Compound & Space group & System & Method & Remark & Result & measured \\
\hline
TiCrSe$_{3}$ & R3c & - & PBE & - & cell volume per atom 20.2 A^3/atom & - \\
EuIr9P5 & P63/mmc & - & PBE+U & - & formation energy from the elements -0.39 eV/atom & - \\
ScGaAl$_{2}$O$_{6}$ & R3 & - & MACE-MPA-0 (machine-learned potential) & - & single-crystal elastic constant C44 95.60 GPa; ν$_{VRH}$ 0.276; longitudinal acoustic velocity (polycrystalline average) 8.537 km s⁻¹; transverse sound velocity v$_{t}$ of the polycrystalline aggregate 4.752 km s⁻¹; Debye characteristic temperature from elastic data 738.4 K & - \\
KLaNBr & R3m & -0.8% equibiaxial strain in (11-20) & PBEsol & - & mean in-plane stress (negative in compression) -0.624 GPa & - \\
ordered In$_{0.5}$Ga$_{0.5}$As & P3m1 & - & PET-OMAD-S (machine-learned potential) & - & min. optical phonon freq. at Γ (imag. as negative) 35.06 1/cm & - \\
In$_{3}$Sb$_{2}$As & P3m1 & shear strain of +0.75% between the [0001] and [11-20] directions & B3LYP & doubtful: the run may have ended in a false, metastable or unconverged electronic or spin state & calculated minimum direct band gap 0.510 eV & - \\
GeSn$_{2}$ZnO$_{4}$ & Imm2 & under 3 GPa & HSE06@PBE & - & calculated minimum direct band gap 2.057 eV & - \\
NiO & R-3m & uniaxial ε_[0001] = +2.4%, ε$_{⊥}$ = 0 & PBEsol & doubtful & harmonic mean of the directional hole effective masses 0.960 m₀ & unstrained NiO (rocksalt, Fm-3m): hole mass 6 m_e \\
ordered Mg$_{0.5}$Zn$_{0.5}$O & R-3m & -1.5% equibiaxial strain in (0001) & LDA & - & strain energy 5.246 meV atom⁻¹; mean in-plane stress (negative in compression) -6.133 GPa & - \\
GaS & - & 2D sheet & PBEsol & - & E$_{vac}$ − E$_{CBM}$ 3.77 eV & - \\
stishovite (SiO2) & P42/mnm & at 4 GPa & HSE06@PBE & - & calculated minimum direct band gap 7.744 eV & SiO2 (P42/mnm) at ambient pressure: optical gap 8.75 eV (single crystal, 290 K, optical absorption threshold) \\
Y$_{2}$CoAg & P4/mmm & - & PBE & - & D(E) averaged from about 0.2 eV below to about 0.2 eV above E$_{F}$ 0.725 states/eV per atom; average v$_{F}$ 4.342 10⁵ m/s; spin polarisation in the vicinity of the Fermi level 4.88 %; maximum local spin moment 0.794 μB & - \\
Cs$_{2}$RbMnF$_{5}$ & P4/mbm & - & PBE+U & - & cell volume per atom 24.0 A^3/atom & - \\
PdFe$_{2}$ & Immm & - & vdW-DF2 & doubtful: it relaxed to a cell whose proportions differ from the given one's by over 8% & D(E) averaged from about 0.2 eV below to about 0.2 eV above E$_{F}$ 1.048 states/eV per atom; average v$_{F}$ 2.982 10⁵ m/s; spin polarisation in the vicinity of the Fermi level -74.76 %; maximum local spin moment 2.905 μB & - \\
TaMo$_{3}$ & Pm-3n & - & EAM (force field) & - & cell volume per atom 16.5 A^3/atom & - \\
Sr$_{2}$Co$_{5}$Cd$_{5}$ & P-6m2 & cell parameters taken from Sr$_{2}$Pt$_{5}$Cd$_{5}$ & AM05 & - & net magnetic moment μ 0.60 μB per atom & - \\